Relaxed structures from a DFT study of InP (F-43m) with Pb on 3.12% of the In sites (6.1×10²⁰ cm⁻³); periodic array of neutral dopants, at the undoped r2SCAN+rVV10 lattice

They can include metastable forms, forms that only their symmetry keeps from distorting, and reference structures, such as a clean host or a free molecule. Many lattices were held, and may come from another functional.

A doped cell (31 In, 32 P and 1 Pb atoms, net moment 0.9 μB), relaxed in r2SCAN on the undoped crystal's lattice:
64
Lattice="11.7714 0 0 0 11.7714 0 0 0 11.7714" pbc="T T T"
In 8.804 2.966 0.006
In -0.001 5.885 0.002
In 5.882 5.882 0.003
In 2.968 8.801 0.005
In 5.887 11.77 0.003
Pb 11.762 11.765 0.012
P 7.357 1.47 1.476
P 4.425 4.423 1.48
P 10.299 4.414 1.475
P 7.341 7.34 1.48
P 1.472 7.354 1.475
P 4.415 10.298 1.474
P 1.555 1.556 1.557
P 10.205 10.205 1.567
In 5.885 2.942 2.946
In 2.944 5.883 2.946
In 8.827 5.883 2.946
In 5.884 8.825 2.946
In 8.799 0.001 2.976
In 11.769 2.967 2.971
In 0.002 8.797 2.974
In 2.967 11.768 2.969
P 4.426 1.475 4.429
P 10.299 1.471 4.418
P 1.476 4.426 4.43
P 7.356 4.413 4.415
P 10.292 7.34 4.432
P 4.413 7.355 4.416
P 1.471 10.298 4.416
P 7.34 10.292 4.433
In 2.944 2.943 5.888
In 8.826 2.943 5.886
In 5.885 5.884 5.887
In 11.769 5.882 5.89
In 2.943 8.826 5.886
In 8.825 8.825 5.889
In -0.001 11.77 5.888
In 5.882 11.77 5.891
P 7.344 1.477 7.345
P 10.293 4.423 7.348
P 1.475 7.344 7.345
P 4.423 10.292 7.348
P 1.472 1.47 7.358
P 4.414 4.414 7.36
P 7.356 7.355 7.36
P 10.298 10.299 7.357
In 2.966 0.001 8.81
In 5.886 2.943 8.829
In 0.003 2.965 8.806
In 2.943 5.886 8.828
In 8.826 5.883 8.829
In 5.885 8.827 8.828
In 11.768 8.804 8.806
In 8.802 11.768 8.804
P 10.215 1.554 10.218
P 1.552 10.216 10.222
P 4.417 1.471 10.302
P 1.471 4.416 10.3
P 7.344 4.425 10.298
P 4.426 7.344 10.296
P 10.298 7.354 10.301
P 7.355 10.298 10.3
In 2.966 2.967 11.768
In 8.798 8.798 11.769
